Calculated properties

[DFT-r2SCAN] Mn2Au3Al in P4mm, (110) surface, 9.5 Å film: computed Eg = 0.00 eV
[DFT (LDA)] TiRuRhZn in F4̄3m, (110) face, 10.6 Å film (remark: doubtful: it includes the strain energy of another functional's geometry): surface energy = 2.35 J/m^2
[DFT-r2SCAN] CaGa₂Sn in Pnma: formation energy from the elements = -0.39 eV atom⁻¹
[PBE0] LiC₂O₂ in C2/m, Si replacing C (Si_C) (site 2 of 2), 1 in 20: computed largest spacing between adjacent energy levels near the Fermi level = 3.775 eV, computed E_LUMO − E_HOMO = 3.775 eV
[DFT-PBEsol] Ra2MgSb2 in Ibam, neutral Mg vacancy, 30-atom cell, from the pure elements: ΔEf = 2.00 eV
[rVV10] HfZr2S2Se4 in Cm (remark: doubtful): electron effective mass = 0.56 m_e
[BEEF-vdW] PtNi3 in R-3m: magnetic moment = 0.58 Bohr magnetons per atom; vs lab value: Ni0.75Pt0.25 (alloy): saturation moment per atom 0.44 μB
[DFT-HSE06] ordered Ta₀.₈Nb₀.₂Ir in P4/mmm, (101) face, 11.3 Å film (remark: doubtful: it includes the strain energy of another functional's geometry): surface energy = 3.05 J/m^2
[DFT-HSE06] Ca5Mg3C16 in Fmmm: computed Eg = 3.28 eV
[N12-SX] Ba4Nb2O9 in P63/m, Sn substituting for Nb, 1 in 4: computed largest spacing between adjacent energy levels near the Fermi level = 4.795 eV, computed E_LUMO − E_HOMO = 0.379 eV, net spin magnetic moment per cell = 1 Bohr magnetons, maximum site-projected spin moment = 0.196 Bohr magnetons
[DFT-PBEsol] CoAg3Cu2 in C2/m: lowest optical phonon frequency at Γ (imaginary shown as negative) = 79.43 cm^-1
[HSE12] Ca₃Mg₃In₂Ga in P6̄2m, (101̄0) face, 20.6 Å film (remark: doubtful: it includes the strain energy of another functional's geometry): surface energy = 0.87 J/m^2
[HSEsol] SrZn₂ in P6₃/mmc, (101̄0) face, 10.0 Å film (remark: doubtful: it includes the strain energy of another functional's geometry): surface energy = 0.61 J/m^2
[DFT-PBEsol] WMo₂O₆ in P4₂/mnm: average volume per atom = 10.9 A^3/atom
[vdW-DF-cx] BaIrAlO₆ in P312, (112̄0) face, 10.1 Å film: electron affinity = 5.62 eV
[DFT-r2SCAN] Pt₉AgCu₂ in P4/mmm, neutral Ag antisite on the Cu site (Ag_Cu), 48-atom cell: density of electronic states g(E) within roughly 0.4 eV on either side of the Fermi level = 0.788 states/eV per atom
[DFT-r2SCAN] ordered InAs₀.₇₅Sb₀.₂₅ in Pmm2, S replacing As (S_As) (site 2 of 2), 1 in 12 (remark: doubtful): ΔE_sub = -0.26 eV
[DFT-PBEsol] Heusler TiCo₂Sn: a-axis lattice constant = 6.007 Å, crystal density = 8.715 g/cc, mean nearest-neighbour (NN) spacing = 2.601 Å, minimum distance between any two atoms = 2.601 Å; vs lab value: a = 6.076 Å (diffraction), density 8.49 g/cm³ (AlCu2Mn type, X-ray density)
[DFT-r2SCAN] ordered Mg₀.₈Zn₀.₂In in P1̄: average volume per atom = 22.3 A^3/atom
[DFT-r2SCAN] Y₄CSeS in Imma: density of electronic states g(E) within roughly 0.4 eV on either side of the Fermi level = 0.495 states/eV per atom, E_mix (ref. Y₄CS₂ and Y₄CSe₂, both Cmmm) = 12.72 meV atom⁻¹
[DFT (LDA)] Ta₃Si₂ in P4/mbm (remark: doubtful: it includes the strain energy of another functional's geometry): formation energy from the elements = -0.59 eV atom⁻¹
[HISS] MgCu₂SiSe₃Te in Cm, (010) face, 4.1 Å film: electron affinity = 3.35 eV
[DFT-PBEsol] Fe₂Pt₂Ni₃ in C2/m: magnetic moment = 1.14 Bohr magnetons per atom
[DFT-PBEsol] GdNbO4 in I41/a, (101) surface, 9.4 Å film: surface energy = 1.05 J/m^2
[MS0] Ga₄Al₂As₅Sb in P1, neutral Al antisite on the Ga site (Al_Ga) (site 2 of 4), 24-atom cell, from the pure elements (remark: doubtful: it includes the strain energy of another functional's geometry): ΔEf = -0.56 eV
[DFT-PBEsol] YbFeGe in C2/m, (010) face, 8.2 Å film: mean nearest-neighbour (NN) spacing = 2.469 Å, vertical distance between the film's topmost and bottommost nuclei = 6.215 Å, minimum distance between any two atoms = 2.180 Å
[r2SCAN+D3(BJ)] ordered Ba₀.₂₅Sr₀.₇₅S in P4/mmm, (110) face, 12.2 Å film: surface energy = 0.52 J/m^2
[DFT-r2SCAN] MgLaPd₂Al in P4/nmm, (100) face, 10.7 Å film: surface energy = 1.07 J/m^2
[rev-vdW-DF2] Hf2TiSnS6Se2 in Cm: formation energy from the elements = -1.22 eV atom⁻¹
[mBEEF] SrPdAl₃ in I4mm, (100) face, 6.5 Å film (remark: doubtful: it includes the strain energy of another functional's geometry): surface energy = 1.01 J/m^2
[DFT-HSE06] FrCdP in P4/nmm: a-axis lattice constant = 4.552 Å, unit-cell parameter c = 9.249 Å, crystal density = 6.349 g/cc, mean nearest-neighbour (NN) spacing = 3.024 Å, minimum distance between any two atoms = 2.734 Å
[DFT-r2SCAN] MnFe₇ in I4/mmm: magnetic moment = 2.79 Bohr magnetons per atom